{"compound": "CrFe2Co", "space_group": "I4/mmm", "method": "GGA-PBEsol", "remark": "doubtful", "volume [Å³/atom]": 10.4}
{"compound": "Ta2NbC3", "space_group": "P-62m", "method": "PET-OMat-S (machine-learned potential)", "elastic constant C44 [GPa]": 136.3, "Poisson's ratio (Hill average)": 0.281, "longitudinal speed of sound in a polycrystal [km/s]": 6.316, "transverse speed of sound in a polycrystal [km/s]": 3.486, "elastic Debye temperature [K]": 501.6}
{"compound": "InBN₂", "space_group": "P6̄m2", "method": "rev-vdW-DF2", "remark": "doubtful: the cell is unstable against strain in DFT", "elastic constant C11 [GPa]": -228600, "elastic constant C12 [GPa]": 229200, "elastic constant C13 [GPa]": 62.04, "elastic constant C33 [GPa]": 32.20, "elastic constant C44 [GPa]": 35.52}
{"compound": "TiSi₂O₆", "space_group": "C2", "system": "ε_biax = +1.6% in the (001) plane", "method": "GGA-PBEsol", "lattice constant a [Å]": 9.554, "lattice constant b [Å]": 5.045, "lattice constant c [Å]": 5.668, "density [g/cm³]": 2.433, "mean distance to the nearest neighbour [Å]": 1.648, "shortest distance from Si to its first shell of neighbours [Å]": 1.628}
{"compound": "CrTiTaN₃", "space_group": "P3m1", "method": "PET-OMat-S (machine-learned potential)", "formation energy [eV/atom]": -1.05}
{"compound": "Si₃CGe₂", "space_group": "P3m1", "system": "at 8 gigapascals", "method": "GGA-PBEsol", "density of states within about 0.2 eV of the Fermi level [states/eV per atom]": 0.199}
{"compound": "Cr3GeP", "space_group": "P-421m", "method": "MS2", "remark": "doubtful", "density of states within about 0.2 eV of the Fermi level [states/eV per atom]": 0.458, "spin polarisation near the Fermi level [%]": 60.11, "largest spin moment on one atom [μB]": 2.439}
{"compound": "PbZrO3", "space_group": "Amm2", "method": "CHGNet 0.3.0 (machine-learned potential)", "volume [Å³/atom]": 15.3, "measured": "volume 14.36 Å³/atom (diffraction)"}
{"compound": "ZnSnO2", "space_group": "P4/nmm", "method": "PBE+D3(BJ)", "remark": "without LO-TO splitting", "highest zone-center phonon frequency [cm-1]": 526}
{"compound": "WMo3N2", "space_group": "Imm2", "system": "+1.5% biaxial strain in the (001) plane", "method": "GGA-PBE", "volume [Å³/atom]": 12.4}
{"compound": "ZrNbC₂", "space_group": "Pmmn", "method": "TPSS", "theoretical band gap [eV]": 0.00}
{"compound": "BaAgAs", "space_group": "P6₃/mmc", "system": "ε_biax = +1.5% in the (101̄0) plane", "method": "MACE-MPA-0 (machine-learned potential)", "energy relative to the unstrained cell [meV/atom]": 3.193, "mean in-plane stress, positive in tension [GPa]": 1.172}
{"compound": "TaTeF₂", "space_group": "P4/mmm", "method": "GGA-PBEsol", "theoretical band gap [eV]": 0.00}
{"compound": "Mn2InAsO6", "space_group": "Cmcm", "method": "PBE+U", "net magnetic moment [μB/atom]": 0.00}
{"compound": "TaOsInZn", "space_group": "P4mm", "system": "at 8 gigapascals", "method": "WC", "density of states within about 0.2 eV of the Fermi level [states/eV per atom]": 0.637, "mean Fermi velocity [10⁵ m/s]": 4.418}
{"compound": "Sr₂SnTiO₆", "space_group": "Pmm2", "method": "HSE", "theoretical band gap [eV]": 3.67}
{"compound": "Zn₂SSe", "space_group": "P3m1", "method": "GGA-PBEsol", "remark": "without LO-TO splitting", "highest zone-center phonon frequency [cm-1]": 301}
{"compound": "Ag3Ni2In", "space_group": "P-6m2", "system": "-1% biaxial strain in the (0001) plane", "method": "r²SCAN", "density of states within about 0.2 eV of the Fermi level [states/eV per atom]": 0.583, "mean in-plane stress, positive in tension [GPa]": -1.969}
{"compound": "Al3PAs2", "space_group": "Imm2", "system": "-1.5% uniaxial strain along [010]", "method": "GGA-PBEsol", "lowest optical phonon at the zone centre (negative if imaginary) [cm⁻¹]": 90.58, "mean electronic relative permittivity": 9.106, "long-wavelength refractive index (mean over directions)": 3.018}
{"compound": "SiGe₅N₈", "space_group": "Pm", "system": "uniaxial strain ∥ [001]: +0.75%", "method": "PET-OMat-S (machine-learned potential)", "energy relative to the unstrained cell [meV/atom]": 0.475, "uniaxial stress, positive in tension [GPa]": 1.668}
{"compound": "CoVN₂", "space_group": "R3̄m", "method": "r²SCAN", "net magnetic moment [μB/atom]": 0.50}
{"compound": "TaWMoAs₃", "space_group": "Amm2", "method": "r²SCAN", "density of states within about 0.2 eV of the Fermi level [states/eV per atom]": 0.493}
{"compound": "BaSrHf₂O₆", "space_group": "P4/mmm", "system": "P4/mmm chemical order, 33% hetero-pairs", "method": "PET-OMat-S (machine-learned potential)", "volume [Å³/atom]": 14.5}
{"compound": "WTi₂VO₈", "space_group": "C2/m", "system": "ε_biax = +0.5% in the (010) plane", "method": "GGA-PBE", "longest distance from O to its first shell of neighbours [Å]": 2.041, "strain normal to the (010) plane [%]": -0.329}
{"compound": "CsO", "space_group": "Immm", "system": "uniaxial strain ∥ [001]: +2%", "method": "GGA-PBEsol", "static dielectric constant": 7.8}
{"compound": "KSbS₂", "space_group": "R3̄m", "method": "GW (G₀W₀@PBEsol)", "theoretical smallest direct gap [eV]": 2.020, "measured": "KSbS2 (C2/c): band gap 1.67 eV (polycrystal, 300 K, database entry flagged as not calculated)"}
{"compound": "Nb₃Mo₅", "space_group": "C2/m", "method": "PET-MAD-S 1.6 (machine-learned potential)", "formation energy [eV/atom]": -0.04}
{"compound": "CsKCl₂", "space_group": "Cmcm", "method": "HSE", "theoretical band gap [eV]": 5.73}
{"compound": "cubic spinel Ge₃N₄", "system": "uniaxial strain ∥ [110]: +2%", "method": "GGA-PBE", "remark": "doubtful", "hole mass (harmonic mean over directions) [m_e]": 0.919}
{"compound": "TiWMo2Se6Te2", "space_group": "Cm", "method": "PBE+D3(BJ)", "shortest distance from W to its first shell of neighbours [Å]": 2.530, "longest distance from W to its first shell of neighbours [Å]": 2.739}
{"compound": "TiCl₃", "system": "two-dimensional structure", "method": "LDA", "work function [eV]": 5.35}
{"compound": "Li₄GaH₄", "space_group": "I4/m", "method": "PET-OMat-S (machine-learned potential)", "formation energy [eV/atom]": -0.24}